Simulation summary

crystal; symmetry; system; theory; remark; result; lab value
Sc5In2GaN8; Cm; -0.75% uniaxial strain along [100]; GGA-PBEsol; -; "longest distance from N to its first shell of neighbours 2.335 Å; mean transverse strain 0.157 %"; -
BaO2 (barium dioxide); Pnma, #62; at 4.5 GPa; r²SCAN; -; volume 16 Å³/atom; BaO2 (I4/mmm) at ambient pressure: volume = 16.52 Å³/atom (diffraction)
PbSiCSn; P3m1, #156; on the lattice of GeSiCSn; LDA; doubtful: the average over energy may be far from the value at the Fermi level itself, and can even change the other way; density of states within about 0.2 eV of the Fermi level 0.271 states/eV per atom; -
rock-salt InN; Fm-3m; -; GFN1-xTB (tight binding); without LO-TO splitting; top optical phonon 256 cm-1; InN (F-43m): highest zone-centre phonon = 457 cm⁻¹ (film, Raman scattering)